Computed values

GaAlInN3 (P3m1), C substituting for N (next to 3 Ga and 3 In), 16.7% C by DFT (PBEsol) (remark: doubtful) -> net spin magnetic moment per cell 0.210 Bohr magnetons, largest on-site spin moment 0.086 Bohr magnetons
WMo<sub>2</sub>SnTe<sub>8</sub> (Pm) by r²SCAN+D3(BJ) -> N(E) within ~0.4 eV of E<sub>F</sub> 0.392 states/eV per atom
(11-20)-oriented PtNi<sub>2</sub>Cu<sub>2</sub>Al<sub>5</sub> surface (P3m1), 7.9 Å thin film by DFT-LDA -> surface energy σ 1.7 J m⁻²
HInO<sub>2</sub> (Pmn2<sub>1</sub>), neutral O vacancy defect (site 2 of 2), 32-atom host supercell, chemical potentials taken from the elemental phases by r²SCAN+D3(BJ)-ATM -> energy of formation 4.5 eV
(100)-oriented WMo<sub>2</sub>Ni<sub>2</sub> surface (C2/m), 15.9 Å thin film by RPBE -> work function φ 4.1 eV
MnFe2Co (P4mm), (110) surface, 3.9 Å film by MEAM (force field) -> surface energy σ 1.9 J m⁻²
ZrN (Immm), under +3% of biaxial strain in the (110) plane by DFT (PBEsol) -> N(E) within ~0.4 eV of E<sub>F</sub> 0.330 states/eV per atom
In<sub>4</sub>Ga<sub>2</sub>Se<sub>5</sub>S (Cm), nanosheet, thickness of 2 layers by PBE+D3(BJ) (remark: doubtful) -> EA 4.4 eV
(010)-oriented NiCu<sub>4</sub>Al<sub>5</sub> surface (Cm), 4.1 Å thin film by DFT (PBEsol) -> calculated band gap 0.0 eV
(11-20)-oriented ferroelectric lithium metaniobate surface, 5.2 Å thin film by r2SCAN meta-GGA -> ionization potential (IP) 7.1 eV
stishovite (silicon(IV) oxide), (110) surface, 12.0 Å thin film by r2SCAN meta-GGA -> surface energy σ 1.4 J m⁻² [lab value: SiO2 (amorphous): mean surface energy 0.259 J/m² (296 K, heat of solution)]
L1₂-ordered AgPt<sub>3</sub> by PET-MAD-S 1.6 (machine-learned potential) -> volume per atom 16 Å^3/atom [lab value: volume 14.83 Å³/atom (diffraction)]
CoNi<sub>2</sub>Si<sub>6</sub> (P-3m1) by DFT (PBE) -> enthalpy of formation -0.4 eV per atom
dilithium cuprate (Li<sub>2</sub>CuO<sub>2</sub>) (Immm), (010) surface, 3.7 Å thin film by SevenNet-l3i5 (machine-learned potential) -> surface energy σ 0.5 J m⁻²
beta-tin-type InSb (I-4m2), (100) surface, 9.0 Å film by DFT (PBE) -> work function φ 4.4 eV [lab value: InSb (zincblende, F-43m): work function 4.8 eV (300 K)]
WGeSi (C2/m) by PET-OMAD-S (machine-learned potential) -> volume per atom 14 Å^3/atom
(100)-oriented AuCu<sub>2</sub>Sn surface (Ama2), 8.7 Å thin film by DFT (PBE) -> N(E) within ~0.2 eV of E<sub>F</sub> 0.262 states/eV per atom
(100)-oriented Ti<sub>5</sub>VN<sub>6</sub> surface (C2/m), 18.8 Å thin film by r²SCAN+rVV10 (remark: doubtful: it includes the strain energy of another functional's geometry) -> surface energy σ 1.6 J m⁻²
PtCoO2 (R-3m), (11-20) surface, 8.4 Å film by PBE+U -> N(E) within ~0.2 eV of E<sub>F</sub> 0.347 states/eV per atom
(11-20)-oriented TaAl surface (P-6m2), 4.4 Å thin film by PET-OMat-S (machine-learned potential) -> surface energy σ 1.8 J m⁻²
ordered Mg<sub>0.25</sub>Zn<sub>0.75</sub>O (P3m1), neutral Mg vacancy defect, 32 atoms per supercell by DFT (PBE) (remark: doubtful: the moment doesn't fit the electron count, so bands are partly filled on this k-mesh) -> net spin magnetic moment per cell 1.752 Bohr magnetons, largest on-site spin moment 0.328 Bohr magnetons
MnFe<sub>2</sub> (Cmmm) by PET-OMat-S (machine-learned potential) (remark: without LO-TO splitting) -> highest phonon wavenumber at q = 0 (without LO–TO splitting) 305 cm^-1
CoRhAgCu (P1) by DFT-LDA -> net magnetic moment μ 0.6 Bohr magnetons per atom
(010)-oriented ordered Sn<sub>0.5</sub>Ge<sub>0.5</sub>N surface (Ima2), 3.8 Å thin film by PET-OMat-S (machine-learned potential) -> surface energy σ 0.9 J m⁻²
(100)-oriented ordered TiSi<sub>0.5</sub>Ge<sub>1.5</sub> surface (C2), 6.5 Å thin film by DFT (PBEsol) -> N(E) within ~0.2 eV of E<sub>F</sub> 0.681 states/eV per atom
Ta<sub>4</sub>Fe<sub>4</sub>BiSb<sub>3</sub> (P-43m) by MACE-MPA-0 (machine-learned potential) -> transverse sound velocity v<sub>t</sub> of the polycrystalline aggregate 2.299 km/s, Debye temperature Θ<sub>D</sub> from the average sound velocity 298.2 K
LaIr<sub>2</sub> (Fd-3m) by r2SCAN meta-GGA -> N(E) within ~0.4 eV of E<sub>F</sub> 0.657 states/eV per atom
RbCuTe (P4/nmm), Zn substituting for Cu, under +1% of biaxial strain in the (001) plane, 25% Zn by PBEsol+U (remark: doubtful) -> net spin magnetic moment per cell 0.268 Bohr magnetons, largest on-site spin moment 0.050 Bohr magnetons
YScN2 (C2/m) by DFT (PBEsol) -> shortest interatomic distance d<sub>min</sub> 2.244 Å
ordered Cd<sub>0.5</sub>Hg<sub>0.5</sub>S<sub>0.5</sub>Se<sub>0.5</sub> (Pmm2), neutral Se-on-Hg antisite defect, 32 atoms per supercell by DFT (PBE) -> calculated HOMO-LUMO gap 0.000 eV
cadmium hafnate (CdHfO<sub>3</sub>) (R32) by HSE06 hybrid DFT -> calculated band gap 3.8 eV
SnPtS2Se2 (P2/m), neutral S-on-Se antisite, 24-atom cell, from the pure elements by PBE+D3(BJ) -> energy of formation -0.2 eV